{"compound": "YIr3GaSi", "space_group": "Imma", "method": "r²SCAN", "wavenumber of the softest optical phonon [1/cm]": -39, "highest zone-centre vibrational wavenumber excluding the longitudinal-optical (LO) shift [1/cm]": 486}
{"compound": "K3Au4Zn5", "space_group": "R3m", "method": "r2SCAN+rVV10", "largest principal plasma frequency [eV]": 4.21, "range of the plasma energy ħω_p over all directions (highest minus lowest) [eV]": 0.68}
{"compound": "Li2SrAg2", "space_group": "I4/mmm", "method": "PBEsol", "phonon-limited resistivity along the most conductive direction at room temperature [uOhm cm]": 6.90, "ratio of the resistivity along the least conductive direction to that along the most conductive": 2.58, "ρph(77 K) from Ziman's resistivity formula [uOhm cm]": 2.13, "temperature coefficient of resistivity (TCR) due to electron-phonon scattering at room temperature [% per K]": 0.36, "Drude transport lifetime τtr at room temperature [fs]": 16.7, "PBEsol plasma energy [eV]": 5.01}
{"compound": "antiperovskite Co3ZnN", "method": "PBEsol", "phonon-limited resistivity along the most conductive direction at room temperature [uOhm cm]": 38.04, "average phonon-limited current spin polarization [%]": -43, "magnitude of the mean spin polarization P of the phonon-limited conductivity [%]": 43, "maximum current spin polarization in any direction (electron–phonon scattering only) [%]": 43}
{"compound": "Cs2PtAu", "space_group": "P-3m1", "method": "r2SCAN+rVV10", "mass per unit volume [g/cm^3]": 7.48, "energy above the lowest-energy combination of other phases [meV per atom]": 41, "atomisation energy per atom [eV/atom]": 3.08, "DOS at the Fermi level [per eV per atom]": 0.09}
{"compound": "V6RhGa", "space_group": "Pm-3", "method": "r2SCAN, from the Fermi surface", "direction-averaged plasma frequency [eV]": 2.93}
{"compound": "CsAc2CuS4", "space_group": "Cmcm", "method": "r²SCAN", "ΔEf [eV/atom]": -1.94}
{"compound": "rhombohedral SbI3", "method": "r2SCAN+rVV10", "volume [Å3/atom]": 41.5, "experimental value": "volume = 42.20 Å³/atom (diffraction)"}
{"compound": "KNa2Cu3P2", "space_group": "R-3m", "system": "temperature: 300, doping: 20", "method": "scattering in proportion to the density of states in r2SCAN", "n-type Seebeck coefficient S (n = 10²⁰ cm⁻³, T = 300 K, scattering rate ∝ DOS) [μV/K]": -82, "thermopower at p = 10²⁰ cm⁻³ and T = 300 K with a scattering rate proportional to the density of states [μV/K]": 78}
{"compound": "half-Heusler NbIrSn", "method": "PBEsol, fully quasi-harmonic", "average linear CTE at room temperature from full quasi-harmonic PBEsol calculations [ppm/°C]": 6.1}
{"compound": "K2CuGaP2", "space_group": "Ibam", "method": "r2SCAN+rVV10", "mass per unit volume [g/cm^3]": 3.53, "energy above the lowest-energy combination of other phases [meV per atom]": 60, "atomisation energy per atom [eV/atom]": 3.13}
{"compound": "La2Ni2Br", "space_group": "Ama2", "method": "phonons alone in r2SCAN, at 300 K", "electron λ_mfp (300 K, r2SCAN) [nm]": 2.9}
{"compound": "KMg3In2", "space_group": "P6/mmm", "method": "r²SCAN", "magnetization M [μ_B/atom]": 0.00}
{"compound": "K2Ag2SnTe4", "space_group": "Fmm2", "method": "HSE06", "theoretical energy band gap [eV]": 0.99}
{"compound": "LaCo2B2", "space_group": "I4/mmm", "method": "PBEsol", "square-wire resistivity ρ (w = 8 nm, T = 300 K) [uOhm cm]": 25.6}
{"compound": "PdAuCd2", "space_group": "Fm-3m", "method": "PBEsol", "magnetization M [μ_B/atom]": 0.00}
{"compound": "Li6NBr3", "space_group": "Fm-3m", "method": "the Bethe-Salpeter equation (on r2SCAN's bands)", "BSE binding energy of the lowest singlet exciton [eV]": 0.475, "energy of the first bright exciton relative to the lowest singlet exciton [meV]": 0.000, "total oscillator strength f_tot of the first bright exciton [per nm³]": 1.65}
{"compound": "Li2CuSiP", "space_group": "Imm2", "method": "r²SCAN", "ΔEf [eV/atom]": -0.32}
{"compound": "CsNbMoO6", "space_group": "P41", "method": "r²SCAN", "maximum longitudinal piezoelectric constant e33 [C/m²]": 2.85, "largest d33 over all crystal orientations [pC/N]": 30.2, "maximum piezoelectric voltage constant g33 [mV m/N]": 125.7, "largest shear component of the piezoelectric tensor dij [pC/N]": 48.5, "hydrostatic piezoelectric charge coefficient [pC/N]": 23.9, "maximum electromechanical coupling coefficient k_t² [%]": 33.3}
{"compound": "Li5Pt2", "space_group": "Cmmm", "method": "r2SCAN+rVV10", "volume [Å3/atom]": 13.9}
{"compound": "Cs2NiCl6", "space_group": "Fm-3m", "method": "HSE06", "theoretical energy band gap [eV]": 1.88}
{"compound": "ordered Cd0.2Zn0.8Se", "space_group": "I-4m2", "method": "r²SCAN", "mass per unit volume [g/cm^3]": 5.35, "energy above the lowest-energy combination of other phases [meV per atom]": 9, "atomisation energy per atom [eV/atom]": 2.78}
{"compound": "cinnabar-type HgSe", "space_group": "P3121", "method": "r²SCAN", "electronic dielectric constant": 10.12, "experimental value": "HgSe (cubic, F-43m): electronic permittivity = 11"}
{"compound": "SrLa2Sn", "space_group": "P4/mmm", "method": "r²SCAN", "ΔEf [eV/atom]": -0.43}